DFT results

orthorhombic FeNi₇ (Cmmm) | PET-OMat-S (machine-learned potential) (remark: without LO-TO splitting) | top zone-centre optical mode: 294 cm^-1
WMoS4 (P-6m2), +1% biaxial strain in the (0001) plane | GFN1-xTB (tight binding) (remark: doubtful: it relaxed to a cell whose proportions differ from the given one's by over 8%; without LO-TO splitting) | top zone-centre optical mode: 438 cm^-1
tetragonal CGeSn₂ (P-4m2), at 6 GPa | r2SCAN meta-GGA (remark: without LO-TO splitting) | top zone-centre optical mode: 516 cm^-1
orthorhombic ReW (Cmmm), (100) plane strained biaxially by +2%, remaining dimensions unchanged | DFT (PBEsol) (remark: doubtful: differences from other cells or methods may come from unequal k-meshes, smearings or other settings; without LO-TO splitting) | top zone-centre optical mode: 181 cm^-1
α-Ti, (0001) plane strained biaxially by +2.4%, remaining dimensions unchanged | PET-MAD-S 1.6 (machine-learned potential) (remark: without LO-TO splitting) | top zone-centre optical mode: 178 cm^-1
wurtzite ZnO (P63mc), at 5 GPa | DFT (PBE) (remark: without LO-TO splitting) | top zone-centre optical mode: 536 cm^-1; vs experiment: ZnO (P63mc): highest zone-centre phonon = 552 cm⁻¹ (the silent B1 mode, at 10 K, by inelastic neutron scattering, on a single crystal)
orthorhombic CaO₄Zn₃ (Amm2) | DFT (PBE) (remark: without LO-TO splitting) | top zone-centre optical mode: 562 cm^-1
cubic CaZrO3 (Pm-3m) | DFT (PBEsol) (remark: without LO-TO splitting) | top zone-centre optical mode: 607 cm^-1
monoclinic GeSi₇Sn₄ (Cm) | PET-OMat-S (machine-learned potential) (remark: without LO-TO splitting) | top zone-centre optical mode: 429 cm^-1
Y2TiAlO6 (P4/mmm) | MACE-MPA-0 (machine-learned potential) (remark: without LO-TO splitting) | top zone-centre optical mode: 711 cm^-1
tetragonal O₇Rh₂Sr₃ (I4/mmm) | MACE-MPA-0 (machine-learned potential) (remark: without LO-TO splitting) | top zone-centre optical mode: 553 cm^-1
trigonal BrCuLuN (P3m1) | DFT (PBEsol) (remark: without LO-TO splitting) | top zone-centre optical mode: 615 cm^-1
tetragonal C₂GePb₃ (I-4m2) | PET-MAD-S 1.6 (machine-learned potential) (remark: without LO-TO splitting) | top zone-centre optical mode: 457 cm^-1
rock-salt TiN (Fm-3m), +1.5% biaxial strain in the (110) plane | PET-OMat-S (machine-learned potential) (remark: without LO-TO splitting) | top zone-centre optical mode: 483 cm^-1
trigonal BaN₂Si (P3m1) | MACE-MPA-0+D3(BJ) (machine-learned potential) (remark: without LO-TO splitting) | top zone-centre optical mode: 998 cm^-1
Co3Ni2Ag (P-3m1) | EAM (force field) (remark: without LO-TO splitting) | top zone-centre optical mode: 302 cm^-1